DFT results

## Ag3Sb [Pmmn]
r²SCAN+D4 results
V/N: 19.1 Å^3/atom
experiment: volume = 19.03 Å³/atom (diffraction)

## tetragonal InO [I4/mmm]
HSE06 results
V/N: 18.2 Å^3/atom